Calculated properties

orthorhombic CuSn<sub>4</sub> in No. 68 by LDA -> theoretical energy band gap 0.0 eV
rhombohedral Li<sub>2</sub>CdZnP<sub>2</sub> in No. 160, under biaxial strain of -2% in the (0001) plane by HSE06@PBE -> theoretical energy band gap 1.8 eV
orthorhombic MgZnO<sub>2</sub> in No. 74 by PBEsol -> theoretical energy band gap 2.0 eV; vs expt.: MgZnO2 (alloy, P63mc): band gap = 4.5 eV (film)
rhombohedral MgCdS<sub>2</sub> in No. 166, uniaxially strained by -2.4% along [11-20] by PBE+SOC -> theoretical energy band gap 1.3 eV